Calculated properties

optB88-vdW predicts that fcc Pd (remark: doubtful) has a DOS within ~0.4 eV of EF of 1.571 states/eV per atom. PBE predicts that the sphalerite-type CdTe (1 1 0) surface (film 11.6 angstroms in thickness) (remark: doubtful: it includes the strain energy of another functional's geometry) has a surface energy per unit area of 0.21 J m-2. PBE gives N substituting for O (next to 3 Ga) in AlGaZnO4 (R3m) (6.25% N) a lattice constant a of 3.158 Å, a unit-cell parameter c of 26.19 Å, a mean distance between the dopant and its 3 nearest neighbours of 1.827 Å and a relative change in volume per atom of 0.697 %. LDA predicts that the (110) surface of CaH2 (Fm-3m) (22.8 Å film) (remark: doubtful: the k-points may have missed a band edge, or a crossing of bands) has an ionisation energy of 2.59 eV. GFN1-xTB (tight binding) predicts that diamond-cubic Ge has a Hill-averaged Poisson ratio of 0.291, a longitudinal acoustic velocity (polycrystalline average) of 4.809 km/s, a S-wave velocity of the polycrystalline material of 2.611 km/s and an elastic-constant Debye temperature TD of 299.0 K. In experiments on it, the Poisson's ratio is 0.207 (isotropic average of measured elastic constants), the longitudinal speed of sound is 5.41 km/s, the transverse speed of sound is 3.207 km/s (cubic, 0 K) and the Debye temperature is 360 K (3-layer polytype, calorimetric, fitted where Cm = half of 3R). PBE+D2 predicts that a nanosheet of NbSSe (R3m) (number of layers: 2) (remark: doubtful) has a workfunction of 5.84 eV. PBE gives Ti4NbN5 (R-3m) an E_f of -1.60 eV per atom. PBE+D3(BJ) predicts that a sheet of alpha-SnO (P4/nmm) (1 layer) has an ionisation energy of 5.40 eV. In experiments on SnO (P4/nmm), the ionisation energy is 4.65 eV (film, p-type, measured in air, photoelectron spectroscopy in air). PBE gives CoNiSi2 (Pmc21) a V/N of 12.0 Å3/atom. MACE-MPA-0 (machine-learned potential) gives SrSnPb2 (P4/mmm) an elastic-constant Debye temperature TD of 152.6 K. LDA predicts that the (10-11) surface of Mo2N (R-3m) (12.2 Å film) has a mean nearest-neighbour distance of 2.081 Å, a slab thickness d between the centres of the outermost atoms of 10.48 Å and a shortest interatomic distance of 2.027 Å. PBEsol gives Ni2ZnCu (Fm-3m) a V/N of 11.1 Å3/atom. HSE03 predicts that a film, in (11-20) orientation, of BeSiP2 (~11 Å thick, indexed on the ordered crystal's axes, outermost P replaced by As) has a computed minimum direct energy gap of 1.391 eV. PW91 gives PtNiGeSi (P21/m) (remark: doubtful: it includes the strain energy of another functional's geometry) an E_f of -0.47 eV per atom. r2SCAN predicts that the MgBe3O4 (0 1 0) surface (Cm) (film 7.1 angstroms in thickness) has a computed band gap of 4.61 eV. PBEsol predicts that the Na2CuF4 (0 1 0) surface (P21/c) (film 4.6 angstroms in thickness) has a surface energy per unit area of 0.34 J m-2. PBEsol predicts that D03 Ti3Nb has a net magnetic moment μ of 0.00 μB per atom. PBE gives the (0001) surface of β-Si3N4 (P63/m) (5.9 Å film) a surface energy per unit area of 2.57 J m-2. Experiment gives Si3N4 (phase not stated) a mean surface energy of 1.8 J/m² (powder, clean, not oxidised). HSE06@PBE gives a nanosheet of ordered InSe0.5S0.5 (P-3m1) (1 ML) a computed minimum direct energy gap of 2.552 eV. PBE+rVV10L predicts that the ordered W0.5Mo0.5 (0 1 0) surface (Cmmm) (film 6.7 angstroms in thickness) (remark: doubtful) has a DOS within ~0.2 eV of EF of 1.085 states/eV per atom. r2SCAN gives Ir substituting for Ru in TaRuSb (F-43m) (1 in 8) (remark: doubtful: it includes the strain energy of another functional's geometry) a substitutional energy of 0.29 eV. PET-OMAD-S (machine-learned potential) predicts that Li2MgAg4Zn (R-3m) has an E_f of -0.20 eV per atom. GFN1-xTB (tight binding) predicts that ordered PtS0.5Se1.5 (P-3m1) has a DOS within ~0.4 eV of EF of 0.327 states/eV per atom. PET-OMat-S (machine-learned potential) gives a Sn atom occupying a Ga lattice site in In2GaTe3 (P-3m1) (sublattice concentration 1/4) a substitutional energy of -0.17 eV.